Simulation summary

## C₁₈H₁₄O₂S₂ in #2
optB88-vdW results
V/N: 10 Å3/atom
expt.: volume 10.94 Å³/atom (293 K, diffraction)

## Mo2Ru in P-3m1
GGA-PBEsol results
elastic modulus C33: 454.7 GPa
elastic modulus C44: 78.07 GPa
ν (Hill average): 0.382
polycrystalline longitudinal sound velocity: 5.927 km s⁻¹
polycrystalline transverse sound velocity: 2.591 km s⁻¹
elastic Debye temperature θ_D: 355.0 K

## K₂HgSiTe₄ in #121
HSE results
lattice constant a: 8.664 Å
lattice parameter c: 7.273 Å
volumetric mass density: 4.972 g/cm3
avg. NN distance r_NN: 2.845 Å
shortest K–neighbor distance in the first coordination shell: 3.600 Å
distance from K to its farthest first-shell neighbor: 3.850 Å

## KIrS₂ in #194
r²SCAN results
calculated energy band gap: 1.4 eV

## LaCuOS in #129
HSE results
calculated energy band gap: 2.9 eV
expt.: band gap 3.14 eV (tetragonal layered LaCuOS-type, powder, optical absorption edge)

## BaCaTe₂ in #123, keeping the BaSrTe₂ lattice
PET-OMAD-S (machine-learned potential) results
elastic modulus C44: 12.81 GPa
ν (Hill average): 0.230
polycrystalline longitudinal sound velocity: 3.297 km s⁻¹
polycrystalline transverse sound velocity: 1.953 km s⁻¹
elastic Debye temperature θ_D: 189.6 K

## Pb₂TeSe in #123
LDA results
remark: doubtful
avg. Fermi velocity v_F: 4.523 10⁵ m/s

## B4 MgSe, -2.25% strain along the [112̄0] axis, no transverse cell relaxation
HSE results
calculated energy band gap: 3.7 eV
expt.: unstrained MgSe (zinc blende, F-43m): band gap 4.05 eV (300 K)

## Sn3S4Te2 in P3m1, +2% biaxial strain in the (0001) plane
r2SCAN+D3(BJ) results
lattice constant a: 3.871 Å
lattice parameter c: 18.34 Å
volumetric mass density: 5.161 g/cm3
avg. NN distance r_NN: 2.694 Å
shortest Te–neighbor distance in the first coordination shell: 2.883 Å
distance from Te to its farthest first-shell neighbor: 2.889 Å

## CdSiN₂ in #122, -1.2% isotropic strain within the (001) plane
r²SCAN results
calculated energy band gap: 2.2 eV

## Sr2TiRuO6 in Fm-3m
GGA-PBEsol results
bulk modulus K: 190 GPa

## K₂CaH₄ in #139
PET-MAD-S 1.6+D3(BJ) (machine-learned potential) results
minimum optical phonon frequency ω_min at the Γ point (imaginary modes negative): 87.97 cm^-1